Computed values

## HfMoSi [Pnma], (210) surface
BEEF-vdW, on RPBE's structures results
adsorption energy of CO by BEEF-vdW: -2.04 eV

## MoTi5N6 [C2/m], single gold impurity atom
DFT (r2SCAN) results
heat of solution of Au: 5.04 eV
heat of solution of Au at saturation: 5.04 eV
change of volume by one atom of Au: 7.7 Å³

## Pb2Rb2Ge2O7 [P-3m1]
G0W0 with spin-orbit coupling results
calculated band gap: 5.2 eV

## IrV6Si [Pm-3], (3 2 1)-oriented surface
DFT (r2SCAN) results
work function: 4.0 eV

## PtPd2 [P-3m1], (01-12)-oriented surface
DFT (r2SCAN) results
work function: 5.1 eV

## ScVO3 [Pnma]
the filling of voids (a learned potential's choice of filling) results
Li atoms taken up per formula unit: 0.5

## ordered Ge0.1875Si0.8125 [P1]
DFT (r2SCAN) results
density: 2.94 g/cm³
energy above competing phases: 5 meV/atom
cohesive energy: 4.52 eV/atom

## SnZrO3 [Amm2]
r2SCAN+rVV10 results
energy of formation: -2.7 eV per atom

## Pd2Nb5 [Fmmm]
r2SCAN+rVV10 results
mean surface energy of the equilibrium shape: 2.54 J/m²
share of the equilibrium shape on its main form of face: 34.4 %
flatness of the equilibrium shape: 1.09
elongation of the equilibrium shape: 1.01
sphericity of the equilibrium shape: 0.96
formation energy of a 5 nm particle: 0.132 eV per atom

## Tl3AsO4 [P63], (10-10) surface
DFT (r2SCAN) results
surface energy: 0.1 J/m²

## InCo2Y2 [Cmmm], (0 1 0)-oriented surface
DFT (r2SCAN) results
adsorption energy of whole H2 in r2SCAN: -0.09 eV

## tetragonal Mn2B [I4/mcm], (3 2 1)-oriented surface
DFT (r2SCAN) results
surface energy: 2.7 J/m²

## Hg2Ti4N [Fd-3m]
DFT-PBEsol results
density: 9.44 g/cm³
energy above competing phases: 207 meV/atom
states at Fermi level: 0.88 per eV per atom

## Ga2Zn2O5 [R3m]
an optimally tuned hybrid (PBE-based, with a spin-orbit correction) results
calculated excess of the least direct gap over the band gap, by the optimally tuned hybrid: 0.00 eV

## Cd3Te2Se [Cmc2_1]
r2SCAN+rVV10 results
energy of formation: -0.6 eV per atom

## GaCd2CuSe4 [I-42m]
HSE06+D3 results
net moment: 0.0 μB per atom

## Ba5Bi3O [I4/mcm]
DFT (r2SCAN) results
energy of formation: -1.6 eV per atom

## beta-Mg3As2 [P-3m1]
the study of doping limits (r2SCAN+rVV10, against HSE06's band edges) results
p-type doping limit above the valence-band top: -0.53 eV
n-type doping limit below the conduction-band bottom: 0.056 eV

## CdYCsSe3 [Cmcm]
r2SCAN+rVV10 results
calculated band gap: 2.7 eV
lab value: optical gap 2.54 eV (for light along the 11.1 Å axis, at an unstated temperature, by optical absorption, on a single crystal)

## D019 Ti3Ga [P63/mmc], (0001) surface
DFT (r2SCAN) results
work function: 4.2 eV

## chalcopyrite AgGaSe2 [I-42d]
HSEsol results
energy of formation: -0.6 eV per atom
lab value: formation enthalpy -239.4 kJ/mol (298 K, EMF)

## cubic double perovskite MoYBa2O6, neutral oxygen-site vacancy, oxygen-rich environment
DFT (r2SCAN) results
defect formation energy: 5.6 eV

## GaRhLi2 [F-43m]
DFT-PBEsol results
density: 5.99 g/cm³
energy above competing phases: -37 meV/atom
states at Fermi level: 0.32 per eV per atom

## Cu3PO4 [P-3m1]
DFT (r2SCAN) results
electronic permittivity by r2SCAN: 4.52

## ordered Ge0.5Si0.5S2 [P2_1/c]
r2SCAN+rVV10 results
hole self-trapping energy: 0.12 eV
depth of the self-trapped hole's level: 0.77 eV

## AgCoZr4 [P4/mcc]
DFT (r2SCAN) results
net moment: 0.0 μB per atom

## MoNb2Si [P4_2/nbc], (1 1 0)-oriented surface
DFT (r2SCAN) results
work function: 3.6 eV

## AlZn2Y3 [P-3m1], (0001)-oriented surface
r2SCAN+rVV10 results
work function: 3.4 eV

## CsCl-type ZnAg
DFT (r2SCAN) results
volume: 16 Å³ per atom
lab value: volume 15.72 Å³/atom (diffraction)

## Au6TlRb3Se5 [P31m], (10-10)-oriented surface
the study of adsorption in HSE06+D4 (starting from r2SCAN+rVV10's structures) results
adsorption energy of CO by HSE06+D4: -0.63 eV

## In20Bi11SbSe48 [F222]
HSEsol results
net moment: 0.0 μB per atom

## antiperovskite Mg3AsN [Pm-3m]
hybrid DFT (HSE06) results
calculated band gap: 2.3 eV